formula & symmetry & system & functional & remark & result & measured \\
\hline
Ag2 Se1 Sr1 Te1 & P3m1 & neutral Se_Ag (next to 3 Ag, 3 Se and 1 Te), 30-atom cell & r2SCAN+D3(BJ) & - & calculated widest band gap in the vicinity of the Fermi level 1.055 eV; calculated electronic gap between occupied and empty levels 0.000 eV & - \\
Cl3 La4 N1 S3 & P63mc & - & DD-PBE0 & - & calculated widest band gap in the vicinity of the Fermi level 4.381 eV; calculated electronic gap between occupied and empty levels 4.381 eV & - \\
cesium chloride CsCl2 & I4/mmm & (1 1 0) surface, 10.0 Å film & r2SCAN+SOC & - & surface energy γ 0.10 J/m^2 & - \\
Mg3Y3Zn2Al intermetallic & P-62m & (10-10) surface, 13.1 Å film & PBEsol & - & workfunction 3.18 eV & - \\
B1 O7 P1 Zn3 & Cm & - & r2SCAN & doubtful & hole effective mass (harmonic mean over directions) 1.748 m₀ & - \\
corundum-type vanadium(III) oxide(11-20) & - & 7.2 Å film & r2SCAN & doubtful & average DOS within approximately ±0.2 eV of the Fermi level 0.331 states/eV per atom; spin polarisation of the electronic states near the Fermi level 61.68 %; maximum spin magnetic moment on a single atom 1.645 Bohr magnetons & - \\
thallium chromium iron fluoride Tl2CrFeF6 & I4/mmm & - & r2SCAN & - & maximum spin magnetic moment on a single atom 3.755 Bohr magnetons & - \\
copper hafnium selenide Cu2HfSe3 & P21/m & - & r2SCAN & - & calculated Eg 0.68 eV & - \\
PtCo3Rh2Al6 intermetallic & Amm2 & - & HSE06 & doubtful: it includes the strain energy of another functional's geometry & formation enthalpy -0.94 eV per atom & - \\
In8Sn3 intermetallic & C2/m & (1 0 0) surface, 5.1 Å film & HSE12 & - & workfunction 4.14 eV & - \\
vacancy-ordered double perovskite cesium hexachlorotellurate(1 1 1) & - & 12.0 Å film & r2SCAN & - & calculated Eg 2.99 eV & bulk Cs2TeCl6 (Fm-3m): optical gap = 3.15 eV (powder, 300 K, UV-vis absorption) \\
Ti3Ta intermetallic & Imm2 & (1 0 0) surface, 7.0 Å film & HSE06 & - & average DOS within approximately ±0.2 eV of the Fermi level 0.753 states/eV per atom & - \\